Crystal	Space group	Case	Method	Remark	Highest zone-center phonon frequency [cm⁻¹]	observed
LiBiCl6	R-3	+2% uniaxial strain along [0001], other dimensions held	PET-OMat-S (machine-learned potential)	without LO-TO splitting	257	-
Ni4SeTe3	P-6m2	-	MACE-MPA-0 (machine-learned potential)	without LO-TO splitting	201	-
In4AlP3Sb2	R3m	-	PET-MAD-S 1.6 (machine-learned potential)	without LO-TO splitting	354	-
Rb2NaBiF6	P4/mmm	-	DFT-PBEsol	without LO-TO splitting	434	-
tetragonal perovskite KNbO3	-	-1.5% uniaxial strain along [110]	DFT (r2SCAN)	without LO-TO splitting	635	unstrained KNbO3 (orthorhombic perovskite, Amm2): highest zone-centre phonon = 602 cm⁻¹ (ceramic, 300 K, Raman scattering)
ScTlSe2	R-3m	-	DFT-PBE	without LO-TO splitting	257	-
YNbO4	I-4m2	-	MACE-MPA-0 (machine-learned potential)	without LO-TO splitting	635	YNbO4 (M fergusonite (monoclinic), C2/c): highest zone-centre phonon = 815 cm⁻¹ (powder, Raman-active modes only, Raman spectroscopy)
CdZnBi4	F222	-	DFT-PBE	without LO-TO splitting	127	-
CoAl3	P-6m2	-	MEAM (force field)	without LO-TO splitting	313	-
Zn4S3Se	Pm	-	DFT (r2SCAN)	without LO-TO splitting	334	-
MgZn3O4	P3m1	-	AM05	without LO-TO splitting	595	-
CsCl-type GdAg	Pm-3m	-	DFT (r2SCAN)	without LO-TO splitting	107	-